Computed values

Stillinger-Weber (force field) gives rhombohedral ordered Cd₀.₂Zn₀.₈Se in No. 160 (-0.75% (0001) biaxial strain) (remark: without LO-TO splitting) a top zone-centre optical mode of 334 cm⁻¹.

SevenNet-l3i5 (machine-learned potential) predicts that tetragonal SnCuZr₂ in No. 123 (remark: without LO-TO splitting) has a top zone-centre optical mode of 197 cm⁻¹.

LDA predicts that 2H-gold (remark: without LO-TO splitting) has a top zone-centre optical mode of 152 cm⁻¹.

r2SCAN predicts that tetragonal Sc₂SrS₄ in No. 97 (in the unit cell of SrAl₂S₄) (remark: without LO-TO splitting) has a top zone-centre optical mode of 473 cm⁻¹.

PBEsol predicts that tetragonal Al₃CuNiPt in No. 99 (remark: without LO-TO splitting) has a top zone-centre optical mode of 367 cm⁻¹.

PET-OMat-S (machine-learned potential) predicts that cubic Ca₂C in No. 225 (remark: without LO-TO splitting) has a top zone-centre optical mode of 277 cm⁻¹.

r2SCAN gives alpha-quartz GeO2 in P3121 (-1.5% biaxial strain in the (0001) plane) (remark: without LO-TO splitting) a top zone-centre optical mode of 941 cm⁻¹. When unstrained GeO2 (P3121) is measured, the highest zone-centre phonon is 960 cm⁻¹ (Raman).

PET-OMAD-S (machine-learned potential) gives cubic BiPtS in No. 198 (remark: without LO-TO splitting) a top zone-centre optical mode of 267 cm⁻¹.

PET-OMat-S+D3(BJ) (machine-learned potential) gives rhombohedral SnGaAlI₆ in No. 146 (+1% uniaxial deformation along [11̄00], cell otherwise fixed) (remark: without LO-TO splitting) a top zone-centre optical mode of 365 cm⁻¹.

r2SCAN predicts that trigonal tellurium in No. 152 (uniaxially strained by +1% along [0001]) (remark: without LO-TO splitting) has a top zone-centre optical mode of 142 cm⁻¹. Measurements on unstrained Te (P3221) find a highest zone-centre phonon of 142 cm⁻¹ (Raman).

PET-OMat-S (machine-learned potential) gives tetragonal NiPdCaP₂ in No. 119 (uniaxially strained by +2.4% along [001]) (remark: without LO-TO splitting) a top zone-centre optical mode of 357 cm⁻¹.

r²SCAN+D3(BJ) gives rhombohedral ZrSnI₆ in No. 148 (remark: without LO-TO splitting) a top zone-centre optical mode of 162 cm⁻¹.

PBEsol predicts that tetragonal MnKSe₂ in No. 119 (remark: without LO-TO splitting) has a top zone-centre optical mode of 262 cm⁻¹.

PET-OMat-S (machine-learned potential) gives hexagonal NiZnLa₂Sb₂ in No. 187 (remark: without LO-TO splitting) a top zone-centre optical mode of 225 cm⁻¹.

MACE-MPA-0 (machine-learned potential) predicts that orthorhombic ordered PbGe₀.₅Sn₀.₅ in No. 25 (remark: without LO-TO splitting) has a top zone-centre optical mode of 180 cm⁻¹.

SevenNet-0 (machine-learned potential) predicts that hexagonal CuPdLa₂Ge₂ in No. 187 (uniaxially strained by +0.8% along [11̄00]) (remark: without LO-TO splitting) has a top zone-centre optical mode of 186 cm⁻¹.

PBEsol gives orthorhombic Pt₃Cu in No. 47 (remark: without LO-TO splitting) a top zone-centre optical mode of 205 cm⁻¹.

r2SCAN gives monoclinic ordered Ga₀.₄Al₀.₆Sb in No. 8 (remark: without LO-TO splitting) a top zone-centre optical mode of 322 cm⁻¹.

r2SCAN predicts that Co3Ni in Pm-3m (at 3 GPa) (remark: without LO-TO splitting) has a top zone-centre optical mode of 268 cm⁻¹.

r2SCAN gives cubic GaNaFr₂F₆ in No. 225 (remark: without LO-TO splitting) a top zone-centre optical mode of 484 cm⁻¹.

HSE06 predicts that cubic Pt₃V in No. 221 (uniaxially strained by -2% along [111]) (remark: without LO-TO splitting) has a top zone-centre optical mode of 220 cm⁻¹.

PET-OMAD-S (machine-learned potential) predicts that trigonal Zr₃Mo₂Ti₃C₈ in No. 156 (remark: without LO-TO splitting) has a top zone-centre optical mode of 757 cm⁻¹.

PET-OMAD-S (machine-learned potential) gives AlB3P2Sb2 in Cmm2 (remark: without LO-TO splitting) a top zone-centre optical mode of 622 cm⁻¹.

PBEsol gives tetragonal AgPdLu₂ in No. 123 (in the unit cell of Y₂PdAg) (remark: without LO-TO splitting) a top zone-centre optical mode of 116 cm⁻¹.